First-principles data

MgSn2O3 in Pmm2, 2D slab, 2 ML
functional: rev-vdW-DF2
remark: doubtful
electron affinity χ: 2.04 eV

BaTeSe2(001) surface in C2/c, 3.6 Å thick layer
functional: HSE06+BSE
lowest direct exciton binding energy: 1.201 eV
photon energy of the first optically allowed exciton resonance: 0.781 eV

Ta2Pd9Ga in P4/mmm, neutral Pd monovacancy (site 4 of 4), relative to the pure elements, supercell of 24 atoms
functional: SOGGA
remark: doubtful: it includes the strain energy of another functional's geometry
E_f: 2.39 eV

MgTl2Cl4 in C2/m, O substituting for Cl (2-fold site), 5% O
functional: HSE06
theoretical largest energy gap near the Fermi level: 2.336 eV
theoretical electronic gap between occupied and empty levels: 1.523 eV
net μ_spin per cell: 1 μ_B
max. atomic spin moment ms: 0.346 μ_B

K2LiGaAs2 in Cmce
functional: r2SCAN+rVV10
ΔEf: -0.72 eV per atom

Ir2Rh3Co5 in P3m1, Co-site Fe (site 3 of 5), 20% Fe substitution
functional: LDA
D(E) averaged from about 0.4 eV below to about 0.4 eV above EF: 1.403 states/eV per atom
spin polarization near the Fermi level: 2.62 %
net μ_spin per cell: 7.76 μ_B
max. atomic spin moment ms: 2.046 μ_B

Ta2Nb6Co in Immm
functional: HSE06
volume per atom: 17.0 Å3/atom

Be2Si2NAs3 in C2
functional: r2SCAN+D3(BJ)
median photon energy hν for optical transitions: 4.973 eV

B19 VPt
functional: r2SCAN+D3(BJ)
volume per atom: 13.8 Å3/atom
experiment: VPt (P4/mmm): volume 14.08 Å³/atom (diffraction)

NiHfAs2, (001)-cut slab, roughly 13 angstroms thick, using the ordered phase's crystallographic axes
functional: PBEsol+DMFT
maximum long-time d-shell magnetic moment in the paramagnetic phase: 0.098 μ_B
largest instantaneous d-shell moment m_inst: 1.010 μ_B
QP mass enhancement: 1.114

HfPd8Al2 in Immm, neutral Hf self-interstitial, 33-site supercell
functional: PBEsol
D(E) averaged from about 0.4 eV below to about 0.4 eV above EF: 0.305 states/eV per atom

InGa3Al2P6 in Pmm2
functional: r2SCAN
cell parameter a: 3.906 Å
b: 3.909 Å
lattice constant c: 16.63 Å